* ordered Ga0.75Al0.25Sb0.75As0.25 (space group Cm): HISS computed VBM–CBM gap 1.22 eV
* SnBr2 (space group C2/m), at 4 GPa: LDA computed VBM–CBM gap 1.17 eV [observed: SnBr2 (Pnma) at ambient pressure: band gap 3.5 eV (single crystal, 300 K, optical absorption)]
* Ga3GeCN3 (space group Pm), in the Ga3SiCN3 lattice: DD-r2SCANH computed VBM–CBM gap 3.99 eV
* In2GaN3 (space group P-3m1), at 5 GPa: DD-r2SCANH computed VBM–CBM gap 1.75 eV
* SrCdIn2Ge (space group I4mm): HSE06 computed VBM–CBM gap 0.00 eV
* Pb4CdTeSe4 (space group I4/m): HSE06 computed VBM–CBM gap 0.92 eV
* ordered Sn0.125Si0.875 (space group R3), biaxially strained by +4.5% in the (0001) plane, cell otherwise fixed: GFN1-xTB (tight binding) computed VBM–CBM gap 0.00 eV
* rhombohedral graphite (C), biaxially strained by -2.4% in the (0001) plane, cell otherwise fixed: SCAN+rVV10 computed VBM–CBM gap 0.00 eV [observed: unstrained C (phase not stated): band gap 5.48 eV (extrapolated to 0 K)]